First-principles data

- Zr2PtNi [P4/mmm, no. 123]: GGA-PBEsol density of states within about 0.2 eV of the Fermi level 1.106 states/eV per atom, mean Fermi velocity 4.002 10⁵ m/s
- CrNiTe2 [P-3m1, no. 164], +3% uniaxial deformation along [11-20], cell otherwise fixed: GGA-PBE density of states within about 0.2 eV of the Fermi level 0.686 states/eV per atom, mean Fermi velocity 3.798 10⁵ m/s, spin polarisation near the Fermi level 31.57 %, largest spin moment on one atom 2.732 μB, energy relative to the unstrained cell 7.040 meV/atom, uniaxial stress, positive in tension 3.310 GPa
- HfWN2 [P3m1, no. 156]: rSCAN density of states within about 0.2 eV of the Fermi level 0.234 states/eV per atom, mean Fermi velocity 2.262 10⁵ m/s
- Ti2Co2NiSi4 [P3m1]: GGA-PBEsol density of states within about 0.2 eV of the Fermi level 0.528 states/eV per atom
- NbWS2Se2 [P3m1, no. 156]: GFN1-xTB (tight binding) density of states within about 0.2 eV of the Fermi level 0.764 states/eV per atom
- K2NiF4-type Sr2VO4: GGA-PBE density of states within about 0.2 eV of the Fermi level 0.316 states/eV per atom, spin polarisation near the Fermi level 82.54 %, largest spin moment on one atom 0.748 μB
- NaNdZr2O6 [Fm-3m, no. 225], pressurized to 20 GPa: GGA-PBE density of states within about 0.2 eV of the Fermi level 0.811 states/eV per atom, spin polarisation near the Fermi level 94.35 %, largest spin moment on one atom 2.931 μB
- FeCo2 [I4/mmm, no. 139]: GGA-PBEsol density of states within about 0.2 eV of the Fermi level 0.796 states/eV per atom, mean Fermi velocity 3.743 10⁵ m/s, spin polarisation near the Fermi level -51.51 %, largest spin moment on one atom 2.587 μB
- Eu2OTe [R-3m, no. 166], +2.4% uniaxial deformation along [11-20], cell otherwise fixed: GGA-PBE (remark: doubtful) density of states within about 0.2 eV of the Fermi level 0.558 states/eV per atom, spin polarisation near the Fermi level 96.22 %
- TaNb2N3 [Immm, no. 71]: LAK density of states within about 0.2 eV of the Fermi level 0.442 states/eV per atom
- hexagonal close-packed Ni: r²SCAN density of states within about 0.2 eV of the Fermi level 1.503 states/eV per atom, spin polarisation near the Fermi level -80.55 %, largest spin moment on one atom 0.696 μB; vs expt.: Ni (fcc, Fm-3m): ordered moment 0.6 μB (for Ni, 0 K, neutron diffraction)
- L11 PtCu [R-3m, no. 166], (0001) biaxial strain, ε = -1%: GGA-PBEsol density of states within about 0.2 eV of the Fermi level 0.423 states/eV per atom, mean Fermi velocity 7.489 10⁵ m/s
- HfVN2 [P-6m2, no. 187]: rSCAN density of states within about 0.2 eV of the Fermi level 0.443 states/eV per atom, mean Fermi velocity 3.273 10⁵ m/s
- Mn3GaN [Pm-3m, no. 221], (001) biaxial strain, ε = +1.5%: GGA-PBEsol density of states within about 0.2 eV of the Fermi level 0.749 states/eV per atom, spin polarisation near the Fermi level -29.27 %, largest spin moment on one atom 1.020 μB; vs expt.: unstrained Mn3GaN (cubic, Pm-3m): ordered moment 2.34 μB (for Mn, 4.2 K)
- WMo [Cmmm], +1.5% uniaxial strain along [001]: GGA-PBE density of states within about 0.2 eV of the Fermi level 0.535 states/eV per atom, mean Fermi velocity 7.754 10⁵ m/s, uniaxial stress, positive in tension 4.986 GPa
- umangite (Cu3Se2): r²SCAN density of states within about 0.2 eV of the Fermi level 0.843 states/eV per atom
- Ag3Sb [Pmm2, no. 25], (100) biaxial strain, ε = -2%: PW91 density of states within about 0.2 eV of the Fermi level 0.284 states/eV per atom
- InBP2 [P3m1, no. 156]: MS2 density of states within about 0.2 eV of the Fermi level 0.068 states/eV per atom
- perovskite MgCNi3: GGA-PBE density of states within about 0.2 eV of the Fermi level 0.877 states/eV per atom, Drude plasma energy (mean over directions) 3.280 eV, resistivity times mean free path, ρλ (mean over directions) 11.56 10⁻¹⁶ Ω m²; vs expt.: plasma energy 2.11 eV (polycrystal, 300 K, Drude-Lorentz fit to infrared conductivity)
- Pt2Al3 [P-3m1, no. 164]: optB86b-vdW density of states within about 0.2 eV of the Fermi level 0.175 states/eV per atom
- Ge7C [P3m1, no. 156]: r²SCAN density of states within about 0.2 eV of the Fermi level 0.061 states/eV per atom
- Au: r2SCAN+rVV10 density of states within about 0.2 eV of the Fermi level 0.271 states/eV per atom, mean Fermi velocity 14.17 10⁵ m/s, shear modulus (Hill average) 20.69 GPa, Young's modulus (Hill average) 59.60 GPa, elastic constant C11 181.5 GPa, elastic constant C12 157.9 GPa; vs expt.: shear modulus 27 GPa, Young's modulus 77 GPa (298 K, commercially pure), C11 191 GPa (cubic, single crystal, 298 K, adiabatic), C12 157 GPa (fcc)
- HfTa2WC4 [R3m, no. 160]: rVV10 density of states within about 0.2 eV of the Fermi level 0.302 states/eV per atom
- LaYTi2O6 [P4/mmm]: RPBE density of states within about 0.2 eV of the Fermi level 0.407 states/eV per atom
- Hf3CN2 [P-3m1, no. 164], -1% strain applied along the [0001] axis: GGA-PBE density of states within about 0.2 eV of the Fermi level 0.258 states/eV per atom
- CoCdO3 [R-3]: GGA-PBEsol density of states within about 0.2 eV of the Fermi level 0.473 states/eV per atom, largest spin moment on one atom 0.764 μB
- Li3Cr2Zn3 [P4mm], +1.5% biaxial strain in the (001) plane, other dimensions held: GGA-PBE density of states within about 0.2 eV of the Fermi level 0.516 states/eV per atom, spin polarisation near the Fermi level -12.06 %, largest spin moment on one atom 3.698 μB, energy relative to the unstrained cell 1.551 meV/atom, mean in-plane stress, positive in tension 1.141 GPa
- ReMoSe4, sheet: GGA-PBE density of states within about 0.2 eV of the Fermi level 0.476 states/eV per atom
- NiSn [Pnma, no. 62], -2.25% uniaxial deformation along [001], cell otherwise fixed: BLYP density of states within about 0.2 eV of the Fermi level 0.280 states/eV per atom
- ErMn2AlAs [I4mm, no. 107]: GGA-PBEsol density of states within about 0.2 eV of the Fermi level 3.610 states/eV per atom, spin polarisation near the Fermi level -86.10 %, largest spin moment on one atom 2.432 μB
- L12 AgPt3 [Pm-3m], -1.5% uniaxial strain along [001]: GGA-PBEsol density of states within about 0.2 eV of the Fermi level 0.904 states/eV per atom, mean Fermi velocity 4.301 10⁵ m/s, energy relative to the unstrained cell 1.259 meV/atom, uniaxial stress, positive in tension -1.760 GPa
- Ga4S3Te3 [C2/m, no. 12], in the As4S3Te3 lattice: r2SCAN+rVV10 density of states within about 0.2 eV of the Fermi level 0.188 states/eV per atom